Calculated properties

Formula	Space group	System	measured	Theory	Remark	Result
FeCuP2O6	R3	-	-	PET-OMat-S (machine-learned potential)	-	V/N 14.9 Å³/atom
Mo5Nb6Ni	Immm, no. 71	-	-	DFT-PBEsol	-	Debye temperature from elastic constants 403.4 K
wurtzite copper hydride	-	-	-	DFT-PBEsol	-	calculated minimum direct energy gap 1.419 eV
InGa3P4	P-4m2	-	-	MACE-MPA-0 (machine-learned potential)	-	ΔEf -0.37 eV atom⁻¹
Mg2CoAs2O8	P-1	-	-	DFT-r2SCAN	doubtful	effective mass of electrons 1.57 m₀
Mo2S6Ti	P-31m, no. 162	at the lattice parameters of Hf2TiS6	-	r2SCAN+rVV10	-	magnetic moment 0.44 Bohr magnetons per atom
CaO4Ru	I41/amd, no. 141	-	-	mBEEF	-	maximum atom-resolved spin moment 1.041 μB
Au6BiNi	P4/mmm, no. 123	-	-	DFT-PBEsol	-	V/N 17.6 Å³/atom
NaInTe	Cmcm	-	-	DFT-r2SCAN	-	ΔEf -0.74 eV atom⁻¹
monoclinic HfO2	P21/c	-	smallest direct gap = 5.61 eV (monoclinic, powder, 300 K, diffuse reflectance)	DD-RSH-CAM	-	calculated minimum direct energy gap 6.793 eV
germanium	P43212, no. 96	-	-	r2SCAN+rVV10	-	calculated minimum direct energy gap 0.768 eV
SbP5	Cm	-4.5% biaxial strain in the (001) plane	-	rev-vdW-DF2	-	V/N 18.9 Å³/atom